A sheet of P2S3 (space group Pmn21) (2 layers) was studied in r²SCAN, where its electron affinity equals 3.58 eV.
Within r²SCAN, hexagonal Na3P is found to have a volume of 23.2 Å³/atom. In experiments on Na3P (P63/mmc), the volume is 23.32 Å³/atom (165 K, diffraction).
The (100) facet of La2Ni2Au (space group Cmmm, no. 65) (7.8 Å film) was studied in HSE, where its density of states within about 0.2 eV of the Fermi level equals 0.558 states/eV per atom.
Within HSE12, the (100) facet of Ag2CdSiS4 (space group I-42m, no. 121) (8.3 Å film) is found to have a calculated band gap of 1.41 eV. Experiment gives bulk Ag2CdSiS4 (Pmn21) a band gap of 2.56 eV (powder, diffuse reflectance).
Mg2HfO4 (space group C2/m, no. 12) was studied in DFT-LDA (remark: doubtful: it includes the strain energy of another functional's geometry), where its formation energy equals -3.36 eV/atom.
Within HISS+SOC, the (11-20) facet of InAlAsSb (space group P3m1, no. 156) (10.8 Å film) is found to have an electron affinity of 3.75 eV.
The (100) facet of Zn3Sb2 (space group P-1, no. 2) (4.2 Å film) was studied in GGA-PBEsol, where its surface energy equals 0.38 J/m2.
Within GGA-PBEsol, a neutral Ga-on-Mn antisite in Mn2ZnGa (space group P4/mmm) (32-atom cell) (remark: doubtful) is found to have a net spin moment of the cell of 37.77 μB.
Within HSE, the (11-20) facet of BaPtZn (space group P-6m2, no. 187) (13.2 Å film) (remark: doubtful: it includes the strain energy of another functional's geometry) is found to have a surface energy of 0.66 J/m2.
A vanadium substitutional on copper in orthorhombic Cu2GeSe3 (1 in 10) was studied in BEEF-vdW, where its density of states within about 0.4 eV of the Fermi level equals 0.216 states/eV per atom, its spin polarisation near the Fermi level equals 14.00 %, its net spin moment of the cell equals 2.083 μB and its largest spin moment on one atom equals 2.000 μB.
The P_{Sb} defect in ordered AlAs0.75Sb0.25 (space group Amm2, no. 38) (1 in 4) was studied in HSE (remark: doubtful: it includes the strain energy of another functional's geometry), where its substitution energy equals -1.00 eV.
The Ir_{Co} defect in Nb3Co (space group Pm-3n, no. 223) (1 in 8) was studied in mBEEF (remark: doubtful: it includes the strain energy of another functional's geometry), where its substitution energy equals -1.75 eV.
Within r2SCAN-L, a neutral Ge-on-C antisite (next to 1 C) in GeSi8C3 (space group Pmm2) (24-atom cell) is found to have a density of states within about 0.4 eV of the Fermi level of 0.073 states/eV per atom.
Within PET-OMAD-S (machine-learned potential), Ca3PClI2 (space group P4/mmm, no. 123) is found to have a bulk modulus of 37 GPa.
Within r²SCAN, the Rh_{Si} defect (6-fold site) in Pt2Si3 (space group P63/mmc, no. 194) (1 in 18) is found to have a density of states within about 0.4 eV of the Fermi level of 0.298 states/eV per atom.
The Ag_{Pt} defect (next to 2 Ga and 10 Pt) in Pt8Ga (space group I4/mmm, no. 139) (1 in 24) was studied in GGA-PBEsol, where its substitution energy equals 0.27 eV.
The (010) facet of BeGeN2 (space group Pna21, no. 33) (8.9 Å film) was studied in vdW-DF2 (remark: doubtful: it includes the strain energy of another functional's geometry), where its surface energy equals 1.86 J/m2.
Within GGA-PBEsol, the (010) facet of Hf2NbAl (space group Cmcm, no. 63) (9.9 Å film) is found to have a surface energy of 2.18 J/m2.
The (10-10) facet of CsNiI3 (space group P63/mmc, no. 194) (6.8 Å film) was studied in GGA-PBEsol (remark: not the ground state), where its surface energy equals 0.09 J/m2.
Within r²SCAN, a neutral Ge interstitial in Ca3In4Ge2 (space group P31m) (27-atom cell) is found to have a largest shift of a host atom of 1.113 Å.
A neutral Mo interstitial in NbMo2ReS8 (space group Pmm2) (24-atom cell) was studied in optB88-vdW (remark: doubtful: the cells may differ in a second way, such as a distortion that only some of them made, so their differences needn't come from the stated change), where its density of states within about 0.4 eV of the Fermi level equals 0.348 states/eV per atom.
Within HSE, the (100) facet of HfFeNiSi2 (space group I-4m2, no. 119) (5.5 Å film) is found to have a calculated band gap of 0.00 eV.
Nb6Mn5Ru (space group Immm, no. 71) was studied in HSE, where its density of states within about 0.4 eV of the Fermi level equals 0.290 states/eV per atom.
Within DD-PBE0, the Hg_{Ag} defect in Cs3KAg2Sb2 (space group Pm, no. 6) (1 in 8) (remark: doubtful) is found to have a calculated widest gap near the Fermi level of 0.703 eV and a net spin moment of the cell of 1 μB.
The Ga_{Al} (q = 0) defect in Ga3AlNAs3 (space group Pmm2, no. 25) (32-atom cell, from the pure elements) was studied in r2SCAN+D3(BJ), where its formation energy equals 0.96 eV.
The (110) facet of Heusler YPd2Sn (9.5 Å film) was studied in HISS, where its work function equals 3.41 eV.
Within GGA-PBEsol, Cd substituting for Pd in NbPd2 (space group Immm) (1 in 18) is found to have a lattice constant a of 2.807 Å, a lattice constant b of 3.936 Å, a lattice constant c of 8.365 Å, a mean distance from the doped site to its 12 nearest neighbours of 2.824 Å and a change in volume per atom of 1.005 %.
Sn5HgSe6 (space group C2/m, no. 12) was studied in r²SCAN, where its lattice constant a equals 7.308 Å, its lattice constant b equals 12.68 Å, its lattice constant c equals 7.309 Å, its density equals 6.588 g/cm³, its mean distance to the nearest neighbour equals 2.958 Å and its β of the conventional cell equals 109.3 °.
Ba4PdCuZn2 (space group P-6m2, no. 187) was studied in r²SCAN, where its volume equals 38.1 Å³/atom.
ZrNi2Al5 (space group C2/m, no. 12) was studied in r²SCAN, where its density of states within about 0.4 eV of the Fermi level equals 0.287 states/eV per atom.
Within r2SCAN+D3(BJ), In3GaTe2S2 (space group Pm) (remark: doubtful) is found to have a hole mass (harmonic mean over directions) of 0.361 m_e.
Within PET-OMat-S (machine-learned potential), the (101) facet of Nb2Si (space group I4/mcm, no. 140) (9.8 Å film) is found to have a surface energy of 2.32 J/m2.